Simulation summary

Ba3FeWN5 (space group C2/m) by DFT-r2SCAN → ρ$_{calc}$ 6.48 g cm⁻³, cohesive energy E$_c$ 5.15 eV/atom
orthorhombic La$_2$Au$_3$Sn (space group Pmm2, #25) by DFT-r2SCAN → atomic volume 25 Å3/atom
tetragonal Be$_2$AlPN$_4$ (space group I-42m, #121) by DFT-r2SCAN → total magnetic moment per atom 0.0 μB per atom
BiInTe (space group P-3m1) by optB86b-vdW → atomic volume 36 Å3/atom
CrWO2Cl4 (space group C2/m) by r2SCAN+U+rVV10 → calculated bandgap 2.1 eV
orthorhombic Sc$_3$Se$_4$ (space group Cmmm, #65) by DFT-r2SCAN → ρ$_{calc}$ 4.70 g cm⁻³, energy relative to competing phases -9 meV atom⁻¹, cohesive energy E$_c$ 5.13 eV/atom, total DOS at the Fermi energy 0.29 per eV per atom
orthorhombic LiBiO$_2$ (space group Fdd2, #43) by optB86b-vdW → atomic volume 14 Å3/atom; vs experiment: LiBiO2 (Ibam): volume 14.51 Å³/atom (diffraction)
Co2Ge3S8 (space group P-4), double counting: following, bands: pbesol, kelvin: 600 by PBEsol+DMFT at 600 K → magnetic-ion contribution to the states at the poorer edge of the DMFT gap (0 if there is no gap or a wide band sets it) 27 %